Simulation summary

Q: What does r²SCAN give for Ta₄Ti₃Mg₂N₉ (No. 166)?
A: The average volume per atom is 10 Å^3/atom.

Task: estimate the r²SCAN+rVV10 result for AlBePSe (No. 156).
Answer: average volume per atom 19 Å^3/atom

Q: What does r²SCAN+U give for VAl₃O₆ (No. 15)?
A: The average volume per atom is 10 Å^3/atom.

Q: What does r²SCAN give for Au₄Pt₁₂Pd₄Nb₇ (No. 12)?
A: The average volume per atom is 16 Å^3/atom.

Q: What does r²SCAN give for LaPt (I41/amd)?
A: The average volume per atom is 25 Å^3/atom.

Task: estimate the r²SCAN result for Sc2W3O12 (P213).
Answer: average volume per atom 19 Å^3/atom
Experimentally, Sc2W3O12 (Pbcn) has a volume of 18.15 Å³/atom (350 K, diffraction).

Task: estimate the r²SCAN+rVV10 result for TiMgAc₂S₆ (No. 14).
Answer: average volume per atom 22 Å^3/atom

Q: What does r²SCAN+rVV10 give for TeO₂ (tellurium dioxide) (No. 88)?
A: The average volume per atom is 15 Å^3/atom.
In the lab, TeO2 (P41212) shows a volume of 14.66 Å³/atom (diffraction).

Task: estimate the r²SCAN result for Ta₅Sn₃O₁₅ (No. 100).
Answer: average volume per atom 14 Å^3/atom

Task: estimate the r²SCAN result for Pt₃Li₂As (No. 166).
Answer: average volume per atom 16 Å^3/atom

Task: estimate the r²SCAN result for LiBiMgMoO6 (Pnma).
Answer: average volume per atom 14 Å^3/atom

Task: estimate the r²SCAN result for MoSeS (molybdenum sulfide selenide) (No. 58).
Answer: average volume per atom 20 Å^3/atom

Task: estimate the r²SCAN result for Cs12Ag5BiAuTa5Te20Se4 (C2).
Answer: average volume per atom 42 Å^3/atom

Task: estimate the r²SCAN result for Sc₂Y₄O₉ (No. 12).
Answer: average volume per atom 13 Å^3/atom

Task: estimate the HSE06+D3 result for PbSe (lead(II) selenide) (No. 63).
Answer: average volume per atom 27 Å^3/atom
Experimentally, PbSe (Fm-3m) has a volume of 28.67 Å³/atom (298 K, diffraction).

Task: estimate the r²SCAN+rVV10 result for Bi₆LaSbS₁₂ (No. 11).
Answer: average volume per atom 25 Å^3/atom

Q: What does r²SCAN+rVV10 give for Zr₁₆CuBr₃₁ (No. 160)?
A: The average volume per atom is 25 Å^3/atom.

Q: What does r²SCAN give for TaCu₂AgTe₄ (No. 111)?
A: The average volume per atom is 29 Å^3/atom.

Q: What does r²SCAN+rVV10 give for GeSi₇C₈ (No. 216)?
A: The average volume per atom is 10 Å^3/atom.

Q: What does r²SCAN give for hcp Mg (P63/mmc)?
A: The average volume per atom is 23 Å^3/atom.
Experimentally, Mg (P63/mmc) has a volume of 23.24 Å³/atom (diffraction).

Task: estimate the HSE06+D3 result for Hg3(BF4)2F4 (P63).
Answer: average volume per atom 14 Å^3/atom

Task: estimate the r²SCAN+rVV10 result for Bi₂PdBa₆ (No. 189).
Answer: average volume per atom 41 Å^3/atom

Task: estimate the revTPSS result for GaTi₄Ge (No. 174).
Answer: average volume per atom 16 Å^3/atom

Task: estimate the r²SCAN result for Ni₅SiBi (No. 139).
Answer: average volume per atom 13 Å^3/atom

Q: What does r²SCAN+rVV10 give for GaMg₂LiTe₄ (No. 121)?
A: The average volume per atom is 32 Å^3/atom.

Task: estimate the r²SCAN+rVV10 result for Zn₂CdMgSe₄ (No. 121).
Answer: average volume per atom 25 Å^3/atom

Q: What does r²SCAN give for Zr₃Hf₆CsN₁₂ (No. 157)?
A: The average volume per atom is 16 Å^3/atom.

Task: estimate the HSE06+D3 result for P₂O₃ (diphosphorus trioxide) (No. 2).
Answer: average volume per atom 13 Å^3/atom
Experiment gives P2O3 (P21/m) a volume of 16.60 Å³/atom (diffraction).

Task: estimate the r²SCAN result for Ag3TaTe4 (Pm).
Answer: average volume per atom 29 Å^3/atom

Q: What does PBEsol give for 3R-silver nickelate?
A: The average volume per atom is 11 Å^3/atom.
Experimentally, AgNiO2 (R-3m) has a volume of 11.45 Å³/atom (diffraction).

Task: estimate the r²SCAN result for GaPd₂Ca (No. 225).
Answer: average volume per atom 17 Å^3/atom

Q: What does r²SCAN give for TiMn₂Ge (No. 225)?
A: The average volume per atom is 14 Å^3/atom.